CaAuBi (P63mc) was studied in r²SCAN, where its atomic volume equals 26.2 Å3/atom. As measured, CaAuBi (F-43m) has a volume of 26.80 Å³/atom (diffraction).
Within PBEsol, Pd3AlGa2O6 (C2/m) is found to have a longitudinal sound speed in the polycrystalline material of 6.425 km s⁻¹, a transverse elastic wave velocity in the polycrystal of 3.372 km s⁻¹ and a Debye temperature from elastic wave velocities of 506.3 K.